Calculated properties

* Ba3Y2Zr2Si16N28 (space group P3m1): DFT-r2SCAN heat of formation -1.41 eV per atom
* Nd5NSe4 (space group C2/m), (101) surface: DFT-r2SCAN E_surf 0.66 J/m²
* WFeGe (space group F-43m): TASK calculated difference between the minimum direct gap and the fundamental gap with the TASK functional 0.83 eV
* MgCaS2 (space group R-3m, No. 166): r2SCAN with spin-orbit coupling CBM k-linear spin-splitting strength (r2SCAN+SOC) 0.00 eV Å, Rashba-like share of the spin pattern at the bottom of the conduction band (r2SCAN meta-GGA) 0.00 %, valley splitting Δv of the valence band edge at the r²SCAN level 0.000 meV
* sphene (TiCaSiO5) (space group C2/c, No. 15): DFT-HSE06 calculated band gap 4.73 eV
* Zn41Sr21Si3P40 (space group P3, No. 143): LAK calculated density 4.34 g/cm3, energy relative to competing phases 27 meV/atom
* Ti5ZrRaO3N5 (space group I4/mmm, No. 139): DFT-r2SCAN E_surf for the lowest-energy termination of the most easily formed face 0.43 J/m²
* AlZn6LiO8 (space group Pmn21, No. 31): r2SCAN+rVV10 heat of formation -1.99 eV per atom
* KGa3O5 (space group Pna21): DFT-r2SCAN calculated density 4.24 g/cm3, cohesion energy 4.66 eV per atom
* Pt7Rh9Ta4 (space group P4/mmm, No. 123): DFT-r2SCAN volume per atom 14.8 Å³ per atom
* Rb3BO3 (space group P21/c, No. 14): DFT-r2SCAN rigidity modulus 12 GPa, Young's modulus of elasticity 33 GPa
* Sc2CsSi2Te2(01-12) (space group P-3m1, No. 164): DFT-r2SCAN electron work function 3.08 eV
* InCu5Si2Se8 (space group P1, No. 1): HSEsol magnetic moment 0.00 μB/atom
* full-Heusler AlTaFe2: DFT-r2SCAN calculated density 10.52 g/cm3, energy relative to competing phases -36 meV/atom, cohesion energy 5.51 eV per atom
* wolframite-type TaGaO4: DFT-HSE06 calculated band gap 5.20 eV [lab value: band gap = 4.61 eV (powder, diffuse reflectance)]
* Ni12TaTi3 (space group Im-3m, No. 229): DFT-r2SCAN calculated density 9.22 g/cm3, energy relative to competing phases 53 meV/atom, cohesion energy 5.25 eV per atom, density of states at the Fermi level 0.69 per eV per atom
* Sc2C (space group P-3m1): DFT-r2SCAN calculated density 3.13 g/cm3, energy relative to competing phases 26 meV/atom, cohesion energy 5.78 eV per atom, density of states at the Fermi level 0.44 per eV per atom
* AlAu (space group P21/c, No. 14): DFT-r2SCAN calculated density 10.64 g/cm3, energy relative to competing phases 60 meV/atom, cohesion energy 3.86 eV per atom, density of states at the Fermi level 0.25 per eV per atom [lab value: AlAu (monoclinic B31, P21/m): density = 10.7 g/cm³]
* YLuO3 (space group P63cm, No. 185): DFT-r2SCAN heat of formation -3.80 eV per atom
* NbPt (space group P4/mmm): DFT-r2SCAN rigidity modulus 124 GPa, Young's modulus of elasticity 318 GPa
* BeNi3Si2 (space group P-3m1, No. 164): DFT-PBEsol volume per atom 10.2 Å³ per atom
* LaPaAl8C8 (space group P-1), (210) surface: DFT-r2SCAN r2SCAN energy change on adsorption of CH4 without dissociation -0.17 eV
* PdGe (space group Cmcm, No. 63): DFT-r2SCAN volume per atom 16.1 Å³ per atom [lab value: PdGe (Pnma): volume = 15.75 Å³/atom (diffraction)]
* Al2BeGeO6 (space group Pnma, No. 62): DFT-r2SCAN magnetic moment 0.00 μB/atom
* Zr3C2O2 (space group R-3m): DFT-r2SCAN calculated density 6.32 g/cm3, energy relative to competing phases 123 meV/atom, cohesion energy 7.48 eV per atom, density of states at the Fermi level 0.05 per eV per atom
* Mo6Sc2CuBiO24 (space group P21, No. 4): DFT-r2SCAN bulk elastic modulus 22 GPa
* β-TeO2: HSE06+D3 calculated min. direct gap 3.34 eV, calculated E_gap with SO coupling 3.26 eV, calculated density 5.89 g/cm3, energy relative to competing phases -62 meV/atom [lab value: optical gap = 3.7 eV (optical absorption), density = 5.9 g/cm³ (tellurite, specific gravity of mineral)]
* Ti13N16 (space group I-43m): DFT-r2SCAN heat of formation -1.75 eV per atom
* SrCaTiGeO6 (space group I-4): DFT-HSE06 magnetic moment 0.00 μB/atom
* Sc6Se5 (space group C2/m): DFT-r2SCAN calculated density 4.72 g/cm3, energy relative to competing phases 58 meV/atom, cohesion energy 4.96 eV per atom, density of states at the Fermi level 0.56 per eV per atom
* Mo6TmS8 (space group R-3, No. 148): DFT-r2SCAN heat of formation -1.05 eV per atom
* Be3GePN5 (space group C2, No. 5): DFT-r2SCAN calculated density 4.00 g/cm3, energy relative to competing phases 18 meV/atom, cohesion energy 5.25 eV per atom